Formula; Symmetry; Case; Method; Remark; Result; experiment
C15 ytterbium dialuminide; -; -; BLYP; -; lattice parameter a 7.992 Å; a = 7.884 Å (powder XRD)
cubic Cs2KMnF6; -; -; LDA; -; magnetization M 0.4 μB per atom; -
yttrium tetraboride (YB4); No. 127; -; PET-MAD (a learned potential that was trained on r2SCAN), at its own relaxed structure and not DFT's; -; mean atomic volume 10 Å3/atom; volume 10.16 Å³/atom (diffraction)
monoclinic cerous phosphate; -; -; rev-vdW-DF2; -; magnetization M 0.2 μB per atom; -
aluminium nitride (AlN); -; -; RPBE; -; K_0 186 GPa; bulk modulus 210 GPa (wurtzite, 300 K)
β-palladium monohydride; -; -; OFR2; -; "C33 222 GPa; C44 61.2 GPa; C66 61.2 GPa"; -
thallium lead triiodide (TlPbI3); No. 63; -; rev-vdW-DF2; -; computed minimum vertical gap between the valence and conduction bands 2.02 eV; band gap 2.3 eV
D022 tantalum trialuminide; No. 139; -; BLYP; -; mean atomic volume 16 Å3/atom; volume 15.75 Å³/atom (293 K, diffraction)
rock salt thorium(IV) carbide; No. 225; -; B3LYP; -; enthalpy of formation -0.5 eV per atom; formation enthalpy -0.655 eV/atom (cubic, 298 K)
perovskite potassium trifluorocuprate(II); No. 140; -; B3LYP; the highest polar mode's; Γ-point TO mode frequency 482 cm⁻¹; -
Lu; P63/mmc; -; r²SCAN; -; m_spin(Lu) 0.32 μ_B; -
caesium hexafluorohafnate (Cs2HfF6); No. 164; -; r2SCAN+D3; -; "lattice parameter a 6.351 Å; unit-cell edge length c 4.940 Å"; a = 6.39, c = 5 Å (diffraction)
Pb5S2I6; No. 12; on the r2SCAN+rVV10 structure; G₀W₀@r2SCAN; -; computed minimum vertical gap between the valence and conduction bands 2.79 eV; band gap 1.73 eV (diffuse reflectance)
molybdite (molybdic anhydride); -; -; HSEsol; -; top Γ-point phonon frequency ν_max with the long-range dipole-dipole (LO-TO) correction 1112 cm⁻¹; -
orthorhombic perovskite terbium scandate; -; -; BEEF-vdW; -; mean atomic volume 13 Å3/atom; volume 12.39 Å³/atom (diffraction)
Bi2WO6; Pca21; -; vdW-DF3-opt2; -; enthalpy of formation -1.9 eV per atom; formation enthalpy -1441 kJ/mol, or -1.659 eV/atom (oxide-melt solution calorimetry)